Computed values

Sr3P2F (C2/c), Sr 3d5/2 | DFT-HSE06 | binding energy from the valence band top: 131.74 eV
icosahedral boron arsenide (B6As) | DFT-r2SCAN | strongest Raman line: 307 cm-1 | strongest Raman line percent of area: 33 | strongest Raman line efficiency: 540 ×10⁻⁹ per cm per sr | total Raman efficiency: 1700 ×10⁻⁹ per cm per sr | mean electronic permittivity: 7.40
La3Ta2N5Se2 (I4/mmm) | HSE06 with spin–orbit coupling | undoped Seebeck coefficient (a, 600 K): -324 μV/K | undoped Seebeck coefficient (a, 900 K): -236 μV/K | undoped Seebeck coefficient (c, 600 K): 880 μV/K | undoped Seebeck coefficient (c, 900 K): 648 μV/K
pyrite-type AuSb2 | PBEsol with spin–orbit coupling | superconducting temperature at other mu star (0.10): 0.59 K | superconducting temperature at other mu star (0.16): 0.13 K
8H-SiC (P63mc) | DFT-HSE06 | electronic permittivity: 6.44 | refractive index: 2.54 | birefringence: 0.027 | reflectance below the gap: 0.189 | electronic polarisability: 3.18 Å³ per formula unit [measured: SiC (4H, P63mc): refractive index 2.6; SiC (8-layer polytype, P63mc): size of the birefringence 0.0377 (doped, at 584 nm, interference fringes in a prism); SiC (α): electronic permittivity 6.7 (from n squared)]
Ag2TiF6 (P-31m), negative charge carriers (e⁻) | r2SCAN with spin–orbit coupling (remark: The electrons are so heavy that they may hop rather than move in bands, which the calculation assumes) | highest power factor over relaxation time (300 K): 15 ×10¹⁰ W/(m K² s) | highest power factor over relaxation time (600 K): 11 ×10¹⁰ W/(m K² s) | highest power factor over relaxation time (900 K): 7.9 ×10¹⁰ W/(m K² s)
SrGa2Te2Se2 (Cccm) | r2SCAN+rVV10 | mean on site force constant (Sr): 51 N/m | mean on site force constant (Ga): 141 N/m | mean on site force constant (Te): 106 N/m | mean on site force constant (Se): 105 N/m
Bi2TeO6 (P21/c), at 300 K | DFT-r2SCAN | frequency below which heat is carried in 100 nm grains (50%): 42 cm-1 | frequency below which heat is carried in 100 nm grains (90%): 238 cm-1
Ca2W3O8 (Cm) | r2SCAN+U with spin–orbit coupling | undoped Seebeck coefficient (best conducting, 900 K): 120 μV/K | undoped Seebeck coefficient (second, 900 K): 564 μV/K | undoped Seebeck coefficient (third, 900 K): -545 μV/K
C2H8CaO6P2 (C2/c) | r2SCAN+rVV10 | mean phonon frequency (Ca): 212 cm-1 | mean phonon frequency (H): 1593 cm-1 | mean phonon frequency (C): 713 cm-1 | mean phonon frequency (P): 603 cm-1 | mean phonon frequency (O): 483 cm-1
EuIrSn2 (Cmcm) | DFT-PBEsol | plasma energy (carriers by spin, each): 1.9 eV | states at Fermi level (carriers by spin, each): 0.31 per eV per atom | electron phonon coupling lambda (carriers by spin, each): 0.19 | transport electron phonon coupling (carriers by spin, each): 0.20
MgGa2Te3Se (P1) | r2SCAN and r2SCAN+rVV10 | electronic permittivity: 7.33 | ionic permittivity: 2.67 | refractive index: 2.71 | birefringence: 0.112 | reflectance below the gap: 0.212 | electronic polarisability: 34.2 Å³ per formula unit
C8H10CoN4O6S2 (P-1) | r2SCAN+rVV10 (remark: without LO-TO splitting) | highest zone-center phonon: 3494 cm-1
TiP-type HfAs (P63/mmc) | r2SCAN with spin–orbit coupling (remark: The undoped crystal's own electrons and holes change the coefficient by 10 μV/K or more up to 10²¹ per cm³ at 300 K, up to 10²¹ at 600 K and up to 10²¹ at 900 K, and the second set's often at heavier doping and lower temperature too. Those values, of which some even have their sign reversed, hang on the overlap, and on giving electrons and holes the same relaxation time. r2SCAN can close a real gap. HSE06 gives these bands no gap) | undoped carriers of each sign (300 K): 8.8e+20 per cm³ | undoped carriers of each sign (600 K): 9.9e+20 per cm³ | undoped carriers of each sign (900 K): 1.1e+21 per cm³
RbAuO2 (Cmcm), at 300 K | DFT-r2SCAN | lattice thermal conductivity: 4.5 W/(m K) | isotopically pure lattice thermal conductivity: 4.5 W/(m K) | lattice thermal conductivity in 100 nm grains: 3.8 W/(m K) | lattice thermal diffusivity: 2.8 mm²/s | isochoric heat capacity: 1.58 MJ/(m³ K) | heat capacity weighted anharmonic linewidth percent of frequency: 3.0
Ti8ON7 (Fm-3m) | DFT-r2SCAN | superconducting temperature at other mu star (0.10): 12 K | superconducting temperature at other mu star (0.16): 5.6 K
IrSbSe4 (C2/m), at 600 K | r2SCAN+rVV10 | lattice thermal conductivity: 8.0 W/(m K) | isotopically pure lattice thermal conductivity: 8.1 W/(m K) | lattice thermal conductivity in 100 nm grains: 5.5 W/(m K) | lattice thermal diffusivity: 4.7 mm²/s | isochoric heat capacity: 1.71 MJ/(m³ K) | heat capacity weighted anharmonic linewidth percent of frequency: 1.2
sinoite (Si2ON2), N 1s, reference: TiN, in space group 225 | DFT-r2SCAN | binding energy from the valence band top: 396.10 eV | binding energy shift: -1.07 eV | initial state part of the shift: -3.28 eV | screening part of the shift: 2.21 eV
LiLa2HO3 (Immm), hole carriers | r2SCAN with spin–orbit coupling | Seebeck coefficient at 300 K (doping 1e+18 per cm³): 579 μV/K | Seebeck coefficient at 300 K (doping 1e+19 per cm³): 381 μV/K | Seebeck coefficient at 300 K (doping 1e+20 per cm³): 183 μV/K | Seebeck coefficient at 300 K (doping 1e+21 per cm³): 32 μV/K
NaLi2BP2O8 (P-1) | DFT-r2SCAN | volume: 10 Å³/atom [measured: volume 10.50 Å³/atom (293 K, diffraction)]
Ba2YNbO6 (I4/m), hole carriers | r2SCAN with spin–orbit coupling | Seebeck coefficient at 900 K (doping 1e+18 per cm³): 870 μV/K | Seebeck coefficient at 900 K (doping 1e+19 per cm³): 671 μV/K | Seebeck coefficient at 900 K (doping 1e+20 per cm³): 473 μV/K | Seebeck coefficient at 900 K (doping 1e+21 per cm³): 275 μV/K
LuBi2O4Cl (P4/mmm) | DFT-r2SCAN | nearest neighbours (Bi–O): 2.22 Å | nearest neighbours (Lu–O): 2.34 Å | nearest neighbours (Bi–Cl): 3.37 Å
BaSrAs2 (P-62m) | HSE06 with spin–orbit coupling | undoped Seebeck coefficient (a, 600 K): 218 μV/K | undoped Seebeck coefficient (a, 900 K): 215 μV/K | undoped Seebeck coefficient (c, 600 K): -590 μV/K | undoped Seebeck coefficient (c, 900 K): -496 μV/K
Cu2InAlTe4 (I-42m), at 300 K | r2SCAN+rVV10 | lattice thermal conductivity (a): 9.6 W/(m K) | lattice thermal conductivity (b): 9.6 W/(m K) | lattice thermal conductivity (c): 7.6 W/(m K)